{"compound": "CaCuSe₂", "space_group": "P4/mmm", "method": "PW91", "remark": "doubtful", "density of states within about 0.2 eV of the Fermi energy [states/eV per atom]": 0.297}
{"compound": "lutetium dihydride (LuH₂)", "space_group": "Fm-3m", "system": "at the lattice parameters of LaH₂", "method": "GGA-PBEsol", "density of states within about 0.2 eV of the Fermi energy [states/eV per atom]": 0.252, "mean magnitude of the group velocity on the Fermi surface [10⁵ m/s]": 6.169, "G_VRH [GPa]": 27.19, "E_VRH [GPa]": 50.35, "elastic modulus C11 [GPa]": 54.32, "elastic modulus C12 [GPa]": -5.23}
{"compound": "fluorite-type AuIn₂", "method": "GGA-PBEsol", "density of states within about 0.2 eV of the Fermi energy [states/eV per atom]": 0.349, "mean magnitude of the group velocity on the Fermi surface [10⁵ m/s]": 11.30, "orientationally averaged unscreened plasma frequency [eV]": 7.407, "orientation-averaged ρλ product [10⁻¹⁶ Ω m²]": 11.09}
{"compound": "niobium monoxide (NbO)", "space_group": "Pm-3m", "method": "GGA-PBEsol", "density of states within about 0.2 eV of the Fermi energy [states/eV per atom]": 0.373, "G_VRH [GPa]": 162.0, "E_VRH [GPa]": 403.8, "elastic modulus C11 [GPa]": 589.6, "elastic modulus C12 [GPa]": 102.5, "elastic modulus C44 [GPa]": 122.7}
{"compound": "aluminum (Al)", "space_group": "Fm-3m", "method": "GGA-PBEsol", "density of states within about 0.2 eV of the Fermi energy [states/eV per atom]": 0.403, "mean magnitude of the group velocity on the Fermi surface [10⁵ m/s]": 14.14, "orientationally averaged unscreened plasma frequency [eV]": 12.42, "orientation-averaged ρλ product [10⁻¹⁶ Ω m²]": 5.020, "experiment": "plasma energy = 14.75 eV (fcc, optical), product of resistivity and mean free path = 7.6 10⁻¹⁶ Ω m² (single crystal, by Fuchs' model, residual resistivity against thickness)"}
{"compound": "fluorite-type PtAl2", "space_group": "Fm-3m", "system": "+2.4% biaxial strain in the (110) plane", "method": "WC", "density of states within about 0.2 eV of the Fermi energy [states/eV per atom]": 0.398, "mean magnitude of the group velocity on the Fermi surface [10⁵ m/s]": 9.710}
{"compound": "beta-cobalt aluminide", "system": "uniaxial strain ∥ [001]: -1%", "method": "optB86b-vdW", "density of states within about 0.2 eV of the Fermi energy [states/eV per atom]": 0.417, "orientationally averaged unscreened plasma frequency [eV]": 4.060, "ħω_p,ab [eV]": 4.093, "c-axis Drude plasma frequency [eV]": 3.993, "orientation-averaged ρλ product [10⁻¹⁶ Ω m²]": 16.59, "bulk resistivity × MFP, basal plane [10⁻¹⁶ Ω m²]": 16.01}
{"compound": "D022 titanium trialuminide", "method": "GGA-PBEsol", "density of states within about 0.2 eV of the Fermi energy [states/eV per atom]": 0.436, "mean magnitude of the group velocity on the Fermi surface [10⁵ m/s]": 4.599, "orientationally averaged unscreened plasma frequency [eV]": 4.230, "ħω_p,ab [eV]": 4.375, "c-axis Drude plasma frequency [eV]": 3.922, "orientation-averaged ρλ product [10⁻¹⁶ Ω m²]": 14.44}